LDA run on HfZr2TiO8 (space group #82), neutral Hf monovacancy, periodic cell with 48 atoms finished: total spin moment m_s of the cell = 4 Bohr magnetons, highest spin moment of any atom = 0.446 Bohr magnetons
PW91 run on L11 PtCu (space group R-3m), (10-10) surface, 6.3 Å film finished: WF = 5.20 eV
r2SCAN run on ordered In0.25Ga0.75Sb (space group #215) finished: cell parameter a = 6.242 angstrom, crystallographic density D_x = 5.538 g cm⁻³, mean nearest-neighbour distance = 2.689 angstrom, average distance between In and its 4 nearest neighbours = 2.791 angstrom
HSE06@PBE run on ordered CdSe0.2Te0.8 (space group #8) finished: calculated maximum gap around the Fermi energy = 1.036 eV, calculated electronic gap between occupied and empty levels = 1.036 eV; vs experiment: CdSe0.2Te0.8 (alloy, F-43m): band gap 1.43 eV (photoluminescence)
RPBE run on YSc2InN4 (space group I4/mmm), (100) surface, 9.3 Å film (remark: doubtful: it includes the strain energy of another functional's geometry) finished: specific surface energy = 0.72 J/m2
MACE-MPA-0 (machine-learned potential) run on Ga2AlAs2Sb (space group #119) finished: volume = 25.4 A^3/atom
PBE run on K4Ag2SbAs (space group #38) finished: crystallographic density D_x = 3.559 g cm⁻³, mean nearest-neighbour distance = 3.050 angstrom, cell parameter a = 6.273 angstrom, b = 10.38 angstrom, lattice constant c = 8.147 angstrom, average distance between As and its 2 nearest neighbours = 2.564 angstrom
HSE03 run on Hf4Zr2Se7S5, sheet finished: IP = 6.20 eV
PET-OMat-S (machine-learned potential) run on InGaAl2Sb2As2 (space group #6) finished: volume = 28.3 A^3/atom
PET-OMAD-S (machine-learned potential) run on Hf3Sb (space group #194) finished: volume = 20.9 A^3/atom
r2SCAN run on CdInAlO4 (space group #74), Tl at the Cd position, 1 out of 4 (remark: doubtful: it includes the strain energy of another functional's geometry) finished: energy of substitution = 1.78 eV
PBEsol run on PbSnSeTe (space group R3m), (11-20) surface, 6.6 Å film finished: electron affinity (EA) = 4.09 eV
PBEsol run on NiCu3 (space group Pmmm), (110) surface, 4.1 Å film finished: mean nearest-neighbour distance = 2.435 angstrom, slab thickness d between the centres of the outermost atoms = 2.074 angstrom, smallest interatomic separation = 2.340 angstrom
r2SCAN run on HfPtGe2 (space group Pmn21), (100) surface, 3.8 Å film finished: calculated bandgap energy = 0.17 eV
PET-OMAD-S (machine-learned potential) run on Ba2IrO4 (space group #139), (001)-oriented surface, 13.1 Å thick layer finished: specific surface energy = 0.44 J/m2
PBEsol run on YAl2Ge2 (space group #164), neutral antisite Al on the Y sublattice, periodic cell with 30 atoms finished: density of states within about 0.4 eV of the Fermi energy = 0.289 states/eV per atom
PET-OMat-S (machine-learned potential) run on Ag6GaSn (space group #187) finished: stiffness matrix element C44 = 10.03 GPa, highest phonon frequency at q = 0 for the cell used in the calculation = 142.3 cm⁻¹, Poisson's ratio (Voigt–Reuss–Hill average) = 0.434, polycrystalline longitudinal sound velocity = 3.057 km/s, transverse sound velocity v_t of the polycrystalline aggregate = 1.046 km/s, Debye temperature (elastic) = 133.8 K
HSE06 run on ZrSnN2Cl2, freestanding sheet finished: electron affinity (EA) = 5.29 eV
TPSS run on Cu2ZnPbS4 (space group #82), neutral Cu monovacancy (site 1 of 2), periodic cell with 32 atoms finished: density of states within about 0.4 eV of the Fermi energy = 0.315 states/eV per atom
PBEsol run on GdB3O6 (space group #15), Y at the Gd position, 1 out of 4 finished: energy of substitution = -0.13 eV
r2SCAN run on Ge2PbC3 (space group #156), neutral antisite Pb on the Ge sublattice (site 2 of 2), periodic cell with 24 atoms finished: mean outward relaxation of the nearest neighbours around the defect = 0.159 angstrom, maximum host-atom displacement = 0.173 angstrom
PBEsol run on Co5Pt (space group #10), (001)-oriented surface, 18.4 Å thick layer finished: WF = 5.20 eV
r2SCAN run on GeC (space group #44) finished: density of states within about 0.4 eV of the Fermi energy = 0.278 states/eV per atom
vdW-DF-C09 run on NbW2MoS8 (space group #156), In at the W position (site 1 of 2), 1 out of 6 finished: density of states within about 0.4 eV of the Fermi energy = 0.289 states/eV per atom
PBE run on Fe2CoPd (space group #123) finished: cell parameter a = 2.747 angstrom, lattice constant c = 6.745 angstrom, crystallographic density D_x = 9.038 g cm⁻³, mean nearest-neighbour distance = 2.518 angstrom, smallest interatomic separation = 2.460 angstrom
PBE run on BaSrHfTiO6 (space group #216) (remark: doubtful: the cell and its end members may not have kept one structure) finished: mixing energy relative to BaSrTi2O6 and BaSrHf2O6 in the I4mm structure = 4.987 meV atom⁻¹
PBEsol run on CoNiSi4 (space group #123) finished: cell parameter a = 3.774 angstrom, lattice constant c = 5.323 angstrom
PBEsol run on MoSi2-type Ti2Zn, Cd at the Zn position, 1 out of 9 finished: energy of substitution = 0.54 eV
r2SCAN run on ordered In0.5Ga0.5Se (space group #160), freestanding sheet, 2L (remark: doubtful) finished: IP = 6.05 eV
RPBE run on GaAl5P2As4 (space group #8), (010)-oriented surface, 18.0 Å thick layer (remark: doubtful: it includes the strain energy of another functional's geometry) finished: specific surface energy = 0.74 J/m2
PBE run on CrB-type ZrSi, (001)-oriented surface, 13.1 Å thick layer finished: WF = 3.54 eV
PBEsol run on Sc2Ni2Sn (space group #127) finished: density of states within about 0.2 eV of the Fermi energy = 0.658 states/eV per atom